Calculated properties

crystal	symmetry	system	expt.	theory	remark	result
Be3N2	P63/mmc	+1.5% biaxial strain in the (0001) plane	-	rMS-RPBEl	-	hole effective mass m$_{h}$* harmonically averaged over directions 0.758 m₀; strain energy 4.958 meV/atom; average in-plane stress (tensile positive) 7.817 GPa
CoFe$_{7}$	Fm$\bar{3}$m	-	-	SevenNet-0 (machine-learned potential)	without LO-TO splitting	top zone-centre optical mode 285 cm⁻¹
L12-ordered CoPt$_{3}$	-	-	a = 3.831 Å (ordered Cu3Au type)	PBEsol	-	unit-cell parameter a 3.827 angstrom; ρ 19.08 g cm⁻³; average nearest-neighbor distance ⟨d$_{NN}$⟩ 2.706 angstrom; shortest center-to-vertex distance in the Co coordination polyhedron 2.706 angstrom; largest Co–ligand distance in the first coordination shell 2.706 angstrom
CdTeSe$_{2}$	C2/m	-	-	optB88-vdW	-	minimum optical phonon frequency ω$_{min}$ at the Γ point (imaginary modes negative) -34.80 cm⁻¹
Al$_{4}$CO$_{4}$	Cmc2$_{1}$	sheared by +2.25% between the [010] and [100] axes	-	PBEsol	doubtful	hole effective mass m$_{h}$* harmonically averaged over directions 5.516 m₀
In$_{2}$Al$_{2}$NAs$_{3}$	Pmm2	-	-	MS1	-	mean density of states in a window of roughly ±0.2 eV centred on E$_{F}$ 0.025 states/eV per atom
Pt$_{10}$CdIn	Cmmm	-	-	r2SCAN	-	mean density of states in a window of roughly ±0.4 eV centred on E$_{F}$ 0.811 states/eV per atom
NiAuSn$_{4}$	P4/mmm	-	-	PBEsol	-	formation enthalpy -0.2 eV atom⁻¹
Hf$_{4}$ZrSSe$_{9}$	P3m1	-	-	vdW-DF3-opt1	-	atomic volume 24 A^3/atom
Ba$_{2}$AlGaSn$_{2}$H$_{2}$	P3m1	+2.25% [0001] uniaxial strain	-	r2SCAN	-	mean lateral strain ε$_{lat}$ -0.326 %
Cu$_{4}$As$_{6}$N$_{12}$O	I$\bar{4}$3m	-	-	MACE-MPA-0 (machine-learned potential)	without LO-TO splitting	top zone-centre optical mode 667 cm⁻¹
TiMo$_{6}$Cr	Cmmm	-	-	SevenNet-0 (machine-learned potential)	-	minimum optical phonon frequency ω$_{min}$ at the Γ point (imaginary modes negative) 94.70 cm⁻¹
PbTi3O7	P21/m	+3% uniaxial strain along [010]	-	TPSS	-	calculated VBM–CBM gap 2.1 eV
Ga$_{4}$AlInN$_{6}$	Cmmm	-0.8% [001] uniaxial strain	-	GFN1-xTB (tight binding)	-	minimum optical phonon frequency ω$_{min}$ at the Γ point (imaginary modes negative) 38.31 cm⁻¹
MgAlNO	Pmc2$_{1}$	-	-	r2SCAN	-	hole effective mass m$_{h}$* harmonically averaged over directions 1.463 m₀
B1 ZnS	-	-	ZnS (16-layer polytype, P63mc): volume 19.78 Å³/atom (diffraction)	r2SCAN	-	atomic volume 16 A^3/atom